{"compound": "ordered MgS0.5Se0.5", "space_group": "P-4m2", "system": "+2.4% isotropic strain within the (001) plane", "method": "GGA-PBE", "volume [Å³ per atom]": 25}
{"compound": "Hf3Zr2CN4", "space_group": "Immm", "system": "+2.4% isotropic strain within the (001) plane", "method": "GGA-PBEsol", "volume [Å³ per atom]": 12}
{"compound": "α-Si3N4", "space_group": "P31c", "system": "-0.5% biaxial strain in the (11-20) plane", "method": "PET-OMAD-S (machine-learned potential)", "volume [Å³ per atom]": 10, "expt.": "unstrained Si3N4 (P31c): volume = 10.49 Å³/atom (diffraction)"}
{"compound": "Ca3ZrCAs2", "space_group": "P-6m2", "method": "MACE-MPA-0 (machine-learned potential)", "volume [Å³ per atom]": 26}
{"compound": "LiC", "space_group": "Immm", "system": "+3% isotropic strain within the (010) plane", "method": "PET-OMat-S (machine-learned potential)", "volume [Å³ per atom]": 12, "expt.": "unstrained LiC (Immm): volume = 11.99 Å³/atom (diffraction)"}
{"compound": "ZnIn2P2Br2", "space_group": "R3m", "method": "LDA", "volume [Å³ per atom]": 26}
{"compound": "KLaZr2Se6", "space_group": "P4/mmm", "method": "GGA-PBEsol", "volume [Å³ per atom]": 28}
{"compound": "ordered CdS0.125Se0.125Te0.75", "space_group": "Pmm2", "system": "-0.5% isotropic strain within the (100) plane", "method": "Stillinger-Weber (force field)", "volume [Å³ per atom]": 32}
{"compound": "tetragonal Mo2B", "system": "-2% isotropic strain within the (001) plane", "method": "r²SCAN", "volume [Å³ per atom]": 12, "expt.": "unstrained Mo2B (I4/mcm): volume = 12.15 Å³/atom (diffraction)"}
{"compound": "TiAl3-type VPt3", "method": "CHGNet 0.3.0 (machine-learned potential)", "volume [Å³ per atom]": 15, "expt.": "volume = 14.36 Å³/atom (diffraction)"}
{"compound": "SrTiO3", "space_group": "P4mm", "system": "pressurized to 15 GPa", "method": "PBE+SOC", "volume [Å³ per atom]": 11, "expt.": "SrTiO3 (Pm-3m) at ambient pressure: volume = 11.85 Å³/atom (diffraction)"}
{"compound": "Cs2BaPbCl6", "space_group": "P4/mmm", "method": "PBE+D3", "volume [Å³ per atom]": 40}